Simulation summary

compound; space group; system; theory; remark; cell volume per atom [A^3/atom]; measured
Ti₂Ba₃O₇; Fmm2, no. 42; P = 7.5 GPa; r2SCAN meta-GGA; -; 13.6; -
GaAgCuBO₄; I4̄, no. 82; -; HISS; -; 10.4; -
MgBaSe₂O₆; R3̄, no. 148; -; r²SCANh+SOC; -; 14.8; -
Ni₅Pt; P4/mmm, no. 123; -; EAM (force field); -; 11.4; -
CdBeGe₂As₄; I4̄, no. 82; -2% [001] uniaxial strain; PET-OMat-S (machine-learned potential); -; 23.1; -
Tl₂H₂I₃Br; Fmm2, no. 42; biaxially strained by -0.5% in the (001) plane; r2SCAN meta-GGA; -; 32.5; -
CuLi₃Cl₄; R3m, no. 160; -; r²SCAN+SOC; -; 20.0; -
ZnHfMg; P4/nmm, no. 129; -; DFT (PBEsol); -; 18.8; -
C49 HfSi2; Cmcm; at 8 GPa; AM05; -; 15.0; HfSi2 (Cmcm) at ambient pressure: volume 16.23 Å³/atom (diffraction)
ZnCd₂SeTeS; Cc, no. 9; -; Stillinger-Weber (force field); -; 26.8; -
CaTa2O6; P4/mmm; -; DFT (PBEsol); -; 13.4; CaTa2O6 (Pnma): volume 12.41 Å³/atom (diffraction)
Mg2HgZnSeTe3; Cm; -; PET-OMat-S (machine-learned potential); -; 32.1; -
Al₂GaScN₄; P3m1, no. 156; -1% [0001] uniaxial strain; SCAN; -; 11.6; -
ZrTiC; R3̄m, no. 166; -; HISS; -; 15.0; -
B₇N₅Sb₂; I4̄m2, no. 119; -; DFT (PBEsol); -; 9.2; -
AlSe; R3m; -; r²SCAN+D3(BJ); -; 24.9; -
InNi₃Mg₂; R3̄m, no. 166; -; r²SCAN+rVV10; -; 14.9; -
davemaoite (CaSiO₃); Pm3̄m, no. 221; biaxially strained by +4.5% in the (110) plane; B1WC; -; 9.6; unstrained CaSiO3 (P-1): volume 13.23 Å³/atom (diffraction)
ordered Ge₀.₅Si₀.₅C; R3m, no. 160; P = 20 GPa; PET-OMAD-S+D3(BJ) (machine-learned potential); -; 10.3; -
ordered Ba₀.₈Sr₀.₂O; I4/m, no. 87; -; MACE-MPA-0 (machine-learned potential); -; 21.0; -
IrSr₂; Fm3̄m, no. 225; -; r2SCAN meta-GGA; -; 31.4; -
full-Heusler TaFe2Al; Fm-3m; +2.4% biaxial strain in the (110) plane; PET-OMat-S (machine-learned potential); -; 13.3; -
ScBa₂O₄; I4/mmm, no. 139; -; DFT (PBEsol); -; 16.1; -
Hg5Cu; P4/mmm; -; DFT (PBEsol); -; 20.7; -
GaZn₃ScS₆; R3m, no. 160; -; PBE0; -; 20.4; -
VRbTe₃; C222₁, no. 20; -; HSE06 hybrid DFT; -; 33.2; -
Mo₃Ru₃N₄; P4mm, no. 99; -; DFT (PBEsol); -; 11.0; -
IrGe; P6₃/mmc, no. 194; -; DFT (PBEsol); -; 16.0; IrGe (Pnma): volume 15.37 Å³/atom (diffraction)
AgInSnO4; I-4; -; r²SCAN+D3(BJ); doubtful: it relaxed to a cell whose proportions differ from the given one's by over 8%; 17.5; -
Cu₂ScSi₂; Fmmm, no. 69; -; PET-OMat-S (machine-learned potential); -; 14.7; -
LiNbO3-type ZnGeO₃; R3c, no. 161; -; WC; -; 9.7; -
ZnAgNi₂; P4/mmm, no. 123; -; r²SCAN+rVV10; -; 12.5; -